{"formula": "orthorhombic Ba2SbAsO7", "sg": "Imma, No. 74", "xc": "DD-RSH-CAM", "computed band gap [eV]": 3.96}
{"formula": "rhombohedral ordered Hg0.4Zn0.6Se", "sg": "R3m, No. 160", "xc": "DFT (r2SCAN)", "lowest zone-center optical phonon frequency (negative if imaginary) [cm-1]": 16.12}
{"formula": "monoclinic Co3RhAs4", "sg": "Pm, No. 6", "xc": "PET-OMat-S (machine-learned potential)", "bulk modulus B0 [GPa]": 153}
{"formula": "hexagonal MoVP", "sg": "P-62m, No. 189", "xc": "DFT (r2SCAN)", "electronic DOS in a window of about ±0.2 eV centered on the Fermi energy [states/eV per atom]": 0.729}
{"formula": "cubic InRhPdZn", "sg": "F-43m, No. 216", "xc": "optB88-vdW", "electronic DOS in a window of about ±0.2 eV centered on the Fermi energy [states/eV per atom]": 0.507, "⟨vF⟩ [10⁵ m/s]": 5.283}
{"formula": "monoclinic Ti2HgCl4", "sg": "C2/m, No. 12", "case": "pressure: 0.5 GPa", "xc": "PET-OMAD-S+D3(BJ) (machine-learned potential)", "volume per atom [Å³ per atom]": 21.7}
{"formula": "monoclinic Sr2CaIn2As4", "sg": "C2/m, No. 12", "xc": "r2SCAN+D3(BJ)", "volume per atom [Å³ per atom]": 27.8}
{"formula": "orthorhombic mercury selenide", "sg": "Pnma, No. 62", "case": "biaxially strained by -2.25% in the (100) plane", "xc": "r2SCAN+D3(BJ)", "computed band gap [eV]": 0.31, "lab value": "unstrained HgSe (F-43m): band gap = 0.0 eV (zero-gap material)"}
{"formula": "CdPdAu6", "sg": "I4/mmm", "case": "at 2 GPa", "xc": "DFT-LDA", "volume per atom [Å³ per atom]": 16.4}
{"formula": "trigonal ScAgS2", "sg": "P-3m1, No. 164", "xc": "DFT (r2SCAN)", "volume per atom [Å³ per atom]": 19.3}
{"formula": "tetragonal NbRuRhAl", "sg": "P4mm, No. 99", "xc": "PET-MAD-S 1.6 (machine-learned potential)", "lowest zone-center optical phonon frequency (negative if imaginary) [cm-1]": 121.5}
{"formula": "orthorhombic Ir2RhAl3", "sg": "Cmmm, No. 65", "case": "biaxially strained by -1% in the (001) plane", "xc": "MACE-MPA-0 (machine-learned potential)", "remark": "without LO-TO splitting", "maximum zone-center phonon frequency (no LO-TO splitting) [cm-1]": 340}
{"formula": "cubic Cs3OI", "sg": "Pm-3m, No. 221", "xc": "HISS+SOC", "volume per atom [Å³ per atom]": 39.9}
{"formula": "orthorhombic gallium", "sg": "Cmcm, No. 63", "case": "pressure: 12 GPa", "xc": "hybrid DFT (HSE06)", "remark": "doubtful: it relaxed to a cell whose proportions differ from the given one's by over 8%", "volume per atom [Å³ per atom]": 15.9, "lab value": "Ga (Cmcm) at ambient pressure: volume = 18.68 Å³/atom (257 K, diffraction)"}
{"formula": "rhombohedral Sc4SSe3Te2", "sg": "R3m, No. 160", "case": "lattice fixed to that of In4SSe3Te2", "xc": "MS-PBEl", "computed direct gap Eg,dir [eV]": 1.533}
{"formula": "tetragonal HfTiPd", "sg": "P4/nmm, No. 129", "xc": "MACE-MPA-0 (machine-learned potential)", "bulk modulus B0 [GPa]": 133}